Simulation summary

In experiments on C3H6N8O6 (P-1), a = 6.401, b = 7.644, c = 10.107 Å (single crystal, 298 K, single-crystal X-ray diffraction, on the paper's own axes). At the r2SCAN+D3(BJ) level, C₃H₆N₈O₆ in P1̄ (external pressure of 1 GPa) shows a lattice parameter along the a axis of 6.170 angstrom, a cell length b of 7.268 angstrom, a ρ of 1.946 g/cm³, a mean nearest-neighbour (NN) spacing of 1.161 angstrom, a minimum first-shell coordination distance d_min of C of 1.077 angstrom and a distance from carbon to the furthest atom in its first coordination sphere of 1.418 angstrom.
At the DFT-HSE06 level, Pb3Si3N8 in P-6 (+0.8% biaxial strain in the (0001) plane) shows a lattice parameter along the a axis of 8.411 angstrom, a unit-cell parameter c of 3.182 angstrom, a ρ of 6.966 g/cm³, a mean nearest-neighbour (NN) spacing of 1.844 angstrom, a minimum first-shell coordination distance d_min of Pb of 2.072 angstrom and a distance from lead to the furthest atom in its first coordination sphere of 2.197 angstrom.